DFT results

Measurements on Tl2Ba2CaCu2O8 (I4/mmm) find a = 3.855, c = 29.318 Å (O8+delta).
Q: What does rev-vdW-DF2 give for Tl-2212 (Tl2Ba2CaCu2O8)?
A: The lattice parameter along the a axis is 3.853 Å and the unit-cell edge length c is 29.925 Å.

As measured, KNb3O8 (Cmcm) has a = 3.799, b = 21.16, c = 8.903 Å (diffraction, on the paper's own axes).
Task: estimate the MS2 result for KNb3O8 (space group Cmcm).
Answer: lattice parameter along the a axis 3.796 Å, b-axis length 21.389 Å and unit-cell edge length c 8.952 Å

Measurements on Y2C (R-3m) find a = 3.617, c = 17.96 Å (anti-CdCl2 type).
Task: estimate the r2SCAN+D3 result for Y2C electride (space group R-3m).
Answer: lattice parameter along the a axis 3.604 Å and unit-cell edge length c 18.267 Å

Experimentally, RbBr (Fm-3m) has an electronic permittivity of 2.33 (NaCl structure, square of refractive index).
Q: What does r2SCAN meta-GGA give for B1 RbBr (on the r2SCAN+D4 structure)?
A: The high-frequency dielectric constant is 2.42.

Q: What does optB86b-vdW give for antifluorite Be2B (space group Fm-3m)?
A: The stiffness matrix element C33 is 262 GPa, the stiffness matrix element C44 is 136 GPa and the stiffness matrix element C66 is 136 GPa.

Experiment gives NiTiO3 (R-3) a = 5.032, c = 13.792 Å (ilmenite).
Q: What does r2SCANh give for ilmenite NiTiO3 (space group R-3)?
A: The lattice parameter along the a axis is 5.015 Å and the unit-cell edge length c is 13.734 Å.

Experiment gives LiFePO4 (Pnma) a refractive index of 1.696 (triphylite, at 589 nm, least principal value) and a size of the birefringence of 0.008 (triphylite).
Q: What does BLYP give for LiFePO4 (space group Pnma) (remark: of the electrons alone, at long wavelengths)?
A: The index of refraction (n) is 1.93 and the birefringence is 0.135.

Q: What does RPBE give for C15 CaAl2 (space group Fd-3m)?
A: The stiffness matrix element C33 is 105 GPa, the stiffness matrix element C44 is 37.7 GPa and the stiffness matrix element C66 is 37.7 GPa.

Q: What does PBE0 give for orthorhombic Pb3(B3O7)(NO3) (space group Pnma) (on the r2SCAN structure)?
A: The computed minimum direct band gap is 5.23 eV.

Measurements on La2Zr2O7 (Fd-3m) find a bulk modulus of 168 GPa (powder, synchrotron XRD in a diamond anvil cell).
Q: What does HSEsol give for La2Zr2O7 pyrochlore?
A: The bulk modulus is 181 GPa.

Task: estimate the HSE06+D3 result for orthorhombic LiCuVO4 (space group Imma).
Answer: ΔH_f -1.91 eV/atom

Q: What does r2SCAN meta-GGA give for brunogeierite (Fe2GeO4)?
A: The ΔH_f is -1.55 eV/atom.

In experiments on Mg2Pb (Fm-3m), a = 6.836 Å (300 K).
Q: What does r2SCAN meta-GGA give for Mg2Pb (space group Fm-3m)?
A: The lattice parameter along the a axis is 6.813 Å.

Q: What does r2SCAN+rVV10 give for monoclinic CaV2O6 (space group C2/m)?
A: The cell volume per atom is 13.4 A^3/atom.

In the lab, CsPbCl3 (Pm-3m) shows a shear modulus of 5.67 GPa (cubic perovskite, 323 K, Hill average of single-crystal constants, pulse ultrasonic elastic constants) and a Poisson's ratio of 0.373 (cubic perovskite, 323 K, Hill average of single-crystal constants, pulse ultrasonic elastic constants).
Q: What does GGA-PBEsol give for cubic CsPbCl3 (space group Pm-3m)?
A: The orientation-averaged shear modulus G is 10.0 GPa, the polycrystalline elastic modulus E is 26.4 GPa, the aggregate Poisson's ratio is 0.322, the stiffness matrix element C11 is 58.5 GPa, the stiffness matrix element C12 is 8.0 GPa and the stiffness matrix element C13 is 8.0 GPa.

Measurements on LuFe2 (Fd-3m) find an ordered moment of 1.69 μB (polycrystal, for Fe, 4.2 K, 57Fe spin-echo NMR).
Task: estimate the GGA-PBE result for C15 LuFe2.
Answer: m_spin(Lu) 0.26 μ_B and m_spin(Fe) 1.82 μ_B